According to r²SCAN+rVV10, FeLa2O6Sc (#187) (remark: not the ground state) has a largest single-site spin moment (m_max) of 3.691 μ_B.

According to HSE06, S4VW (#187) has a largest single-site spin moment (m_max) of 0.988 μ_B.

According to PBEsol, C substituting for N (site 1 of 2) in beta-Si3N4 (P63/m) (1 in 16) has a largest single-site spin moment (m_max) of 0.349 μ_B.

At the PBE level, the (110) surface of CrNbO4 (I41md) (7.0 Å film) shows a largest single-site spin moment (m_max) of 2.280 μ_B.

At the r²SCAN level, a sheet of VBr3 shows a largest single-site spin moment (m_max) of 2.019 μ_B.

According to r²SCAN, NiO6Sr2Te (#87) has a largest single-site spin moment (m_max) of 1.691 μ_B.

At the PBEsol level, Li2MnN2 (#164) shows a largest single-site spin moment (m_max) of 2.525 μ_B.

According to r²SCAN+rVV10, Y4Ti3NiO12 (P-1) (remark: not the ground state) has a largest single-site spin moment (m_max) of 1.437 μ_B.

At the PBE level, the (11-20) surface of CuCrS2 (R3m) (3.5 Å film) shows a largest single-site spin moment (m_max) of 3.063 μ_B.

According to LDA, a 2D slab of CrSnTe3 has a largest single-site spin moment (m_max) of 2.720 μ_B.

Experimentally, Mn2O7V2 (alpha, triclinic, P-1) has an ordered moment of 5.19 μB (single crystal, for Mn, 4 K, single-crystal neutron diffraction refinement). According to LDA+U, β-Mn2O7V2 (#12) (remark: not the ground state) has a largest single-site spin moment (m_max) of 4.448 μ_B.

At the PBEsol level, a 2D slab of ordered Sn0.5Ge0.5CrTe3 shows a largest single-site spin moment (m_max) of 2.802 μ_B.

At the PBE level, nitrogen incorporated on the oxygen sublattice (N_{O}) (6-fold site) in A-type La2O3 (doped at 1 in 18, biaxially strained by +1% in the (0001) plane) shows a largest single-site spin moment (m_max) of 0.531 μ_B.

At the optB88-vdW level, ClMg8O11Zn4 (#156) (remark: doubtful) shows a largest single-site spin moment (m_max) of 0.015 μ_B.

According to PBE, nitrogen incorporated on the oxygen sublattice (N_{O}) in anatase O2Ti (#141) (12.5% N-doped, under +2.4% (001) epitaxial strain) (remark: doubtful) has a largest single-site spin moment (m_max) of 0.556 μ_B.

At the PBE level, CdNiO6Ti2 (#146) shows a largest single-site spin moment (m_max) of 1.552 μ_B.

At the PBE+U level, the (001) surface of rutile VO2 (P42/mnm) (4.2 Å film) shows a largest single-site spin moment (m_max) of 1.119 μ_B.

Experiment gives BaF4Fe (Cmc21) an ordered moment of 4.2 μB (for Fe). According to PBEsol+U, BaF4Fe (#36) has a largest single-site spin moment (m_max) of 3.719 μ_B.

According to PBE, ordered Hf0.5Ti0.5VO4 (#35) (remark: doubtful) has a largest single-site spin moment (m_max) of 1.173 μ_B.

Measurements on CoFe (Pm-3m) find an ordered moment of 3 μB (B2, for Fe, ordered alloy, approximate value, polarised neutron diffraction). According to r²SCAN, CoFe (#221) has a largest single-site spin moment (m_max) of 2.986 μ_B.

At the LDA level, a 2D slab of Cl3Cr (#153) (1 ML) shows a largest single-site spin moment (m_max) of 2.935 μ_B.

At the PBEsol level, neutral antisite germanium on the mercury sublattice (Ge_{Hg}) in GeHgV6 (#200) (simulation box of 32 atoms) shows a largest single-site spin moment (m_max) of 0.041 μ_B.

Measurements on CeCu2Ge2 (I4/mmm) find an ordered moment of 1.04 μB (tetragonal, single crystal, for Ce, 1.5 K, neutron diffraction). At the PBE level, CeCu2Ge2 (#139) shows a largest single-site spin moment (m_max) of 0.620 μ_B.

In experiments on F3Fe (R-3c), the ordered moment is 4.45 μB (rhombohedral, for Fe, neutron diffraction). At the PBEsol level, rhombohedral F3Fe (#167) (remark: not the ground state; doubtful) shows a largest single-site spin moment (m_max) of 4.178 μ_B.

At the mBJ level, AlBi2FeO6 (#146) shows a largest single-site spin moment (m_max) of 4.121 μ_B.

At the r²SCAN level, the (110) surface of NiCuO4 (Imma) (7.9 Å film) shows a largest single-site spin moment (m_max) of 0.469 μ_B.

At the PBEsol level, cadmium incorporated on the copper sublattice (Cd_{Cu}) in Br2CuLi (#31) (dopant: Cd, 12.5%) shows a largest single-site spin moment (m_max) of 0.242 μ_B.

At the optB88-vdW level, a (110)-oriented surface of Ca2MnO8Ti2 (#12) (5.2 Å thick) shows a largest single-site spin moment (m_max) of 2.655 μ_B.

According to LDA, a sheet of MnNiCl2I2 (Cm) (1 layer) has a largest single-site spin moment (m_max) of 4.448 μ_B.

According to SCAN, Cs2MgTiBr6 (P-3m1) has a largest single-site spin moment (m_max) of 1.603 μ_B.

At the PBE level, a neutral vacancy on the aluminum sublattice (V_{Al}) in 2H-AlN (simulation box of 36 atoms) shows a largest single-site spin moment (m_max) of 0.417 μ_B.

At the PBE level, In substituting for Zn in ZnS (P3m1) (1 in 18) shows a largest single-site spin moment (m_max) of 0.240 μ_B.